Calculated properties

fcc Ir [Fm-3m] was studied in WC, where its D(E) averaged from about 0.2 eV below to about 0.2 eV above E$_{F}$ equals 0.925 states/eV per atom, its average electron speed at the Fermi level equals 7.811 10⁵ m/s, its G$_{VRH}$ equals 239.4 GPa, its E$_{Hill}$ equals 593.6 GPa, its C$_{11}$ equals 636.2 GPa and its C$_{12}$ equals 252.1 GPa. Measurements on it find a shear modulus of 221 GPa (fcc), a Young's modulus of 520 GPa (291 K), a C11 of 580 GPa (single crystal, 300 K) and a C12 of 242 GPa (fcc, 298 K).

Within SCAN, InGaNAs [R3m] (-3% biaxial strain in the (0001) plane) is found to have a D(E) averaged from about 0.2 eV below to about 0.2 eV above E$_{F}$ of 0.112 states/eV per atom.

Within TPSS, Ga$_{2}$AlNAs$_{2}$ [P3m1] (+0.75% (0001) biaxial strain) is found to have a D(E) averaged from about 0.2 eV below to about 0.2 eV above E$_{F}$ of 0.098 states/eV per atom.

Within r2SCAN+D3(BJ), Ge3C [P3m1] is found to have a D(E) averaged from about 0.2 eV below to about 0.2 eV above E$_{F}$ of 0.076 states/eV per atom.

Within r²SCAN, Ta3WMo2 [Amm2] is found to have a D(E) averaged from about 0.2 eV below to about 0.2 eV above E$_{F}$ of 0.678 states/eV per atom.

Within GGA-PBEsol, RhPd [R-3m] (+2.25% biaxial strain in the (0001) plane) is found to have a D(E) averaged from about 0.2 eV below to about 0.2 eV above E$_{F}$ of 1.684 states/eV per atom, an average electron speed at the Fermi level of 3.275 10⁵ m/s and a mean biaxial stress (tension positive) of 9.234 GPa.

CsCl-type LaMg was studied in r²SCAN, where its D(E) averaged from about 0.2 eV below to about 0.2 eV above E$_{F}$ equals 1.017 states/eV per atom and its average electron speed at the Fermi level equals 3.472 10⁵ m/s.

Within r2SCAN+rVV10, TiPtSe4 [P2/m] (at 8 GPa) (remark: doubtful) is found to have a D(E) averaged from about 0.2 eV below to about 0.2 eV above E$_{F}$ of 0.180 states/eV per atom.

Within GGA-PBEsol, VCoNiSi [I-4m2] (at 16 GPa) (remark: doubtful) is found to have a D(E) averaged from about 0.2 eV below to about 0.2 eV above E$_{F}$ of 0.661 states/eV per atom.

Ag2CuSn [Pmn21] (at 5 GPa) was studied in PW91, where its D(E) averaged from about 0.2 eV below to about 0.2 eV above E$_{F}$ equals 0.243 states/eV per atom.

KLaCr$_{2}$O$_{6}$ [P4/mmm] (pressure: 4 GPa) was studied in GGA-PBEsol, where its D(E) averaged from about 0.2 eV below to about 0.2 eV above E$_{F}$ equals 0.515 states/eV per atom, its spin polarisation near the Fermi level equals 98.14 % and its maximum site-projected spin moment equals 1.891 μ_B.

AgPt$_{3}$Au$_{2}$ [C2] was studied in optB86b-vdW, where its D(E) averaged from about 0.2 eV below to about 0.2 eV above E$_{F}$ equals 0.724 states/eV per atom.

InAl$_{6}$ [C2/m] was studied in GGA-PBE (remark: doubtful: the k-mesh, or the interpolation on it, may be too coarse), where its D(E) averaged from about 0.2 eV below to about 0.2 eV above E$_{F}$ equals 0.396 states/eV per atom.

Within WC, Co$_{2}$ZrSi$_{2}$ [I4/mmm] is found to have a D(E) averaged from about 0.2 eV below to about 0.2 eV above E$_{F}$ of 0.505 states/eV per atom.

Mo$_{3}$Ru$_{6}$Ni [P3m1] (under uniaxial strain of +1.5% in the [1$\bar{1}$00] direction) was studied in GGA-PBEsol, where its D(E) averaged from about 0.2 eV below to about 0.2 eV above E$_{F}$ equals 1.055 states/eV per atom, its elastic strain energy equals 2.572 meV per atom and its uniaxial stress (tension positive) equals 4.358 GPa.

Within LDA, PbSnO$_{2}$S [Amm2] (remark: doubtful) is found to have a D(E) averaged from about 0.2 eV below to about 0.2 eV above E$_{F}$ of 0.087 states/eV per atom.